| Formula | Space group | System | Theory | Remark | Result | observed |
|---|---|---|---|---|---|---|
| SrHfO3 | #221 | 20 GPa | DFT-PBEsol | - | volume per atom 12.5 Å3/atom | - |
| CoNi2Cu3 | #47 | [010] axis strained uniaxially by -2% | DFT-PBE | - | volume per atom 11.4 Å3/atom | - |
| CdIn4As4O | #160 | - | MACE-MPA-0 (machine-learned potential) | - | formation enthalpy -0.37 eV per atom | - |
| BiI3 | P-3 | +2.4% biaxial strain in the (0001) plane | PBE+D3(BJ) | - | E_strain 3.720 meV per atom; mean in-plane stress (negative in compression) 0.524 GPa; hole effective mass mh* harmonically averaged over directions 1.581 mₑ | - |
| Bi2Sb2S3Se3 | #160 | [1-100] axis strained uniaxially by +0.5% | revPBE+D3 | - | hole effective mass mh* harmonically averaged over directions 0.235 mₑ; E_strain 0.131 meV per atom; tension-positive uniaxial stress 0.313 GPa | - |
| Sr | #229 | - | PET-OMAD-S (machine-learned potential) | - | B0 12 GPa | Sr (Fm-3m): bulk modulus 12 GPa |
| Na2NiVO4 | #12 | - | DFT-PBE | - | lattice parameter a 10.81 angstrom; cell parameter along the b axis 3.047 angstrom; c 5.178 angstrom; mass density 4.335 g cm⁻³; mean nearest-neighbor separation 2.068 angstrom; β angle of the conventional unit cell 99.52 degrees | - |
| GeScBiTe4 | I-4m2 | +2% uniaxial strain along [001] | DFT-r2SCAN | - | lattice parameter a 6.068 angstrom; c 12.30 angstrom; mass density 6.134 g cm⁻³; mean nearest-neighbor separation 2.968 angstrom; d_min(Sc–first shell) 2.927 angstrom; largest Sc–ligand distance in the first coordination shell 3.036 angstrom | - |
| Re2S3Se | #164 | - | optB86b-vdW | doubtful: it includes the strain energy of another functional's geometry | formation enthalpy -0.33 eV per atom | - |
| ZnCdSeTe | #156 | +2% (11-20) biaxial strain, out-of-plane dimension fixed | PET-OMAD-S (machine-learned potential) | - | E_strain 7.672 meV per atom; mean in-plane stress (negative in compression) 2.090 GPa | - |
| HfS2 | - | two-dimensional crystal | DFT (LDA) | without LO-TO splitting | highest phonon wavenumber at q = 0 (without LO–TO splitting) 329 cm-1 | - |
| In2AlAsSb2 | Imm2 | at 4.5 GPa | PET-OMAD-S (machine-learned potential) | - | volume per atom 28.0 Å3/atom | - |
| TiO2 | #227 | - | DFT-PBEsol | doubtful | hole effective mass mh* harmonically averaged over directions 1.281 mₑ | TiO2 (anatase, I41/amd): hole mass 0.8 m_e |
| Ga2O3 | #148 | cell parameters taken from Al2O3 | DFT-PBEsol | - | mean nearest-neighbor separation 1.843 angstrom; average nearest-neighbor distance at the 6-coordinate Ga site 1.948 angstrom | - |
| Na2GeO3 | Cmc21 | - | r2SCAN+D3(BJ) | - | calculated energy band gap 3.69 eV | - |
| KLiTa2O6 | #146 | - | DFT-PBEsol | - | calculated energy band gap 4.55 eV | - |